{"formula": "HfS3", "sg": "P2_1/m", "xc": "r2SCAN+rVV10", "lattice thermal conductivity in its best direction at 300 K by the Boltzmann equation in r2SCAN [W/(m K)]": 24.33}
{"formula": "AlBN2", "sg": "P-4m2", "case": "temperature: 300, grain: 20", "xc": "r2SCAN meta-GGA", "lattice thermal conductivity in its best direction at 300 K by the Boltzmann equation in r2SCAN [W/(m K)]": 100.57, "mean lattice thermal conductivity with one isotope of each element at 300 K by the Boltzmann equation in r2SCAN [W/(m K)]": 94.22, "share of the heat-carrying phonons' scattering that is by four-phonon collisions at 300 K by the Boltzmann equation in r2SCAN [%]": 2.6, "free path beyond which half of the heat is carried at 300 K by the Boltzmann equation in r2SCAN [nm]": 68.1, "lattice thermal conductivity along a at 300 K by the Boltzmann equation in r2SCAN [W/(m K)]": 100.57, "lattice thermal conductivity along b at 300 K by the Boltzmann equation in r2SCAN [W/(m K)]": 100.57}
{"formula": "AgAl4K2NaS8", "sg": "P2_1/c", "case": "temperature: 300", "xc": "r2SCAN+rVV10", "lattice thermal conductivity in its best direction at 300 K by the Boltzmann equation in r2SCAN [W/(m K)]": 0.83, "mean lattice thermal conductivity with one isotope of each element at 300 K by the Boltzmann equation in r2SCAN [W/(m K)]": 0.74, "share of the heat-carrying phonons' scattering that is by four-phonon collisions at 300 K by the Boltzmann equation in r2SCAN [%]": 18.7, "free path beyond which half of the heat is carried at 300 K by the Boltzmann equation in r2SCAN [nm]": 1.6, "lattice thermal conductivity along a at 300 K by the Boltzmann equation in r2SCAN [W/(m K)]": 0.83, "lattice thermal conductivity along b at 300 K by the Boltzmann equation in r2SCAN [W/(m K)]": 0.82}
{"formula": "FeGeW", "sg": "F-43m", "case": "temperature: 300", "xc": "r2SCAN meta-GGA", "lattice thermal conductivity in its best direction at 300 K by the Boltzmann equation in r2SCAN [W/(m K)]": 33.81, "mean lattice thermal conductivity with one isotope of each element at 300 K by the Boltzmann equation in r2SCAN [W/(m K)]": 35.43, "share of the heat-carrying phonons' scattering that is by four-phonon collisions at 300 K by the Boltzmann equation in r2SCAN [%]": 2.0, "free path beyond which half of the heat is carried at 300 K by the Boltzmann equation in r2SCAN [nm]": 114.9, "lattice thermal conductivity along a at 300 K by the Boltzmann equation in r2SCAN [W/(m K)]": 33.81, "lattice thermal conductivity along b at 300 K by the Boltzmann equation in r2SCAN [W/(m K)]": 33.81}
{"formula": "Be2O4Si", "sg": "R-3", "case": "temperature: 300, grain: 1000", "xc": "r2SCAN meta-GGA", "lattice thermal conductivity in its best direction at 300 K by the Boltzmann equation in r2SCAN [W/(m K)]": 80.73, "mean lattice thermal conductivity with one isotope of each element at 300 K by the Boltzmann equation in r2SCAN [W/(m K)]": 61.36, "share of the heat-carrying phonons' scattering that is by four-phonon collisions at 300 K by the Boltzmann equation in r2SCAN [%]": 2.8, "free path beyond which half of the heat is carried at 300 K by the Boltzmann equation in r2SCAN [nm]": 167.4, "lattice thermal conductivity along a at 300 K by the Boltzmann equation in r2SCAN [W/(m K)]": 50.90, "lattice thermal conductivity along b at 300 K by the Boltzmann equation in r2SCAN [W/(m K)]": 50.90}
{"formula": "Be2PN3", "sg": "Cmc21", "case": "temperature: 300", "xc": "r2SCAN meta-GGA", "lattice thermal conductivity in its best direction at 300 K by the Boltzmann equation in r2SCAN [W/(m K)]": 134.44, "mean lattice thermal conductivity with one isotope of each element at 300 K by the Boltzmann equation in r2SCAN [W/(m K)]": 113.35, "share of the heat-carrying phonons' scattering that is by four-phonon collisions at 300 K by the Boltzmann equation in r2SCAN [%]": 2.8, "free path beyond which half of the heat is carried at 300 K by the Boltzmann equation in r2SCAN [nm]": 132.7, "lattice thermal conductivity along a at 300 K by the Boltzmann equation in r2SCAN [W/(m K)]": 94.06, "lattice thermal conductivity along b at 300 K by the Boltzmann equation in r2SCAN [W/(m K)]": 110.94}
{"formula": "AuGaSe2", "sg": "Ibam", "case": "temperature: 300", "xc": "r2SCAN+rVV10", "lattice thermal conductivity in its best direction at 300 K by the Boltzmann equation in r2SCAN [W/(m K)]": 6.08, "mean lattice thermal conductivity with one isotope of each element at 300 K by the Boltzmann equation in r2SCAN [W/(m K)]": 4.14, "share of the heat-carrying phonons' scattering that is by four-phonon collisions at 300 K by the Boltzmann equation in r2SCAN [%]": 19.5, "free path beyond which half of the heat is carried at 300 K by the Boltzmann equation in r2SCAN [nm]": 29.0, "lattice thermal conductivity along a at 300 K by the Boltzmann equation in r2SCAN [W/(m K)]": 5.06, "lattice thermal conductivity along b at 300 K by the Boltzmann equation in r2SCAN [W/(m K)]": 1.06}
{"formula": "GaRb2Sn4Tl", "sg": "Cc", "case": "temperature: 300", "xc": "r2SCAN meta-GGA", "lattice thermal conductivity in its best direction at 300 K by the Boltzmann equation in r2SCAN [W/(m K)]": 0.58, "mean lattice thermal conductivity with one isotope of each element at 300 K by the Boltzmann equation in r2SCAN [W/(m K)]": 0.54, "share of the heat-carrying phonons' scattering that is by four-phonon collisions at 300 K by the Boltzmann equation in r2SCAN [%]": 13.7, "free path beyond which half of the heat is carried at 300 K by the Boltzmann equation in r2SCAN [nm]": 25.2, "lattice thermal conductivity along a at 300 K by the Boltzmann equation in r2SCAN [W/(m K)]": 0.58, "lattice thermal conductivity along b at 300 K by the Boltzmann equation in r2SCAN [W/(m K)]": 0.53}
{"formula": "Fe2Ga3N5", "sg": "Cmc21", "case": "temperature: 300", "xc": "r2SCAN meta-GGA", "remark": "without scattering by spins", "lattice thermal conductivity in its best direction at 300 K by the Boltzmann equation in r2SCAN [W/(m K)]": 98.79, "mean lattice thermal conductivity with one isotope of each element at 300 K by the Boltzmann equation in r2SCAN [W/(m K)]": 92.04, "lattice thermal conductivity along a at 300 K by the Boltzmann equation in r2SCAN [W/(m K)]": 98.35, "lattice thermal conductivity along b at 300 K by the Boltzmann equation in r2SCAN [W/(m K)]": 57.20, "lattice thermal conductivity along c at 300 K by the Boltzmann equation in r2SCAN [W/(m K)]": 98.79}
{"formula": "Ba2CrOsO6", "sg": "Fm-3m", "case": "temperature: 300", "xc": "r2SCAN meta-GGA", "remark": "without scattering by spins", "lattice thermal conductivity in its best direction at 300 K by the Boltzmann equation in r2SCAN [W/(m K)]": 10.24, "mean lattice thermal conductivity with one isotope of each element at 300 K by the Boltzmann equation in r2SCAN [W/(m K)]": 10.32, "lattice thermal conductivity along a at 300 K by the Boltzmann equation in r2SCAN [W/(m K)]": 10.24, "lattice thermal conductivity along b at 300 K by the Boltzmann equation in r2SCAN [W/(m K)]": 10.24, "lattice thermal conductivity along c at 300 K by the Boltzmann equation in r2SCAN [W/(m K)]": 10.24}
{"formula": "zinc-blende BP", "sg": "F-43m", "case": "temperature: 300", "experiment": "thermal conductivity 490 W/(m K) (295 K, time-domain thermoreflectance)", "xc": "r2SCAN+rVV10", "lattice thermal conductivity in its best direction at 300 K by the Boltzmann equation in r2SCAN [W/(m K)]": 481.61, "mean lattice thermal conductivity with one isotope of each element at 300 K by the Boltzmann equation in r2SCAN [W/(m K)]": 537.44, "share of the heat-carrying phonons' scattering that is by four-phonon collisions at 300 K by the Boltzmann equation in r2SCAN [%]": 2.0, "free path beyond which half of the heat is carried at 300 K by the Boltzmann equation in r2SCAN [nm]": 627.9, "lattice thermal conductivity along a at 300 K by the Boltzmann equation in r2SCAN [W/(m K)]": 481.61, "lattice thermal conductivity along b at 300 K by the Boltzmann equation in r2SCAN [W/(m K)]": 481.61}
{"formula": "Cu3GaIn8Se14", "sg": "P1", "case": "temperature: 300", "xc": "r2SCAN meta-GGA", "lattice thermal conductivity in its best direction at 300 K by the Boltzmann equation in r2SCAN [W/(m K)]": 0.89, "mean lattice thermal conductivity with one isotope of each element at 300 K by the Boltzmann equation in r2SCAN [W/(m K)]": 0.83, "share of the heat-carrying phonons' scattering that is by four-phonon collisions at 300 K by the Boltzmann equation in r2SCAN [%]": 20.9, "free path beyond which half of the heat is carried at 300 K by the Boltzmann equation in r2SCAN [nm]": 87.8, "lattice thermal conductivity along a at 300 K by the Boltzmann equation in r2SCAN [W/(m K)]": 0.81, "lattice thermal conductivity along b at 300 K by the Boltzmann equation in r2SCAN [W/(m K)]": 0.87}